DFT results

Q: What does PBE give for CaGeSi (space group Cm)?
A: The cell parameter a is 6.796 angstrom, the b-axis lattice constant is 3.923 angstrom and the lattice parameter c is 5.740 angstrom.

Task: estimate the PBEsol result for spinel Co$_2$SiO$_4$.
Answer: average volume per atom 9 Å^3/atom
As measured, Co2SiO4 (Pnma) has a volume of 10.51 Å³/atom (2 K, diffraction).

Q: What does PBE0@PBE give for a (10-10) thin film of GaN (≈8 Å thick, Ga → Al substitution at the outermost Ga sites)?
A: The calculated band gap is 3.7 eV.

Q: What does PET-MAD-S 1.6 (machine-learned potential) give for TaNbP$_2$(010) (space group Imm2) (film thickness 6.7 Å)?
A: The surface formation energy is 2.8 J m-2.